Simulation summary

Sn4BiAs2 [P1]
functional: PBEsol
volume: 29.9 Å³ per atom

D019 MoCo3
functional: PET-OMat-S (machine-learned potential)
volume: 11.4 Å³ per atom
measured: volume 11.69 Å³/atom (diffraction)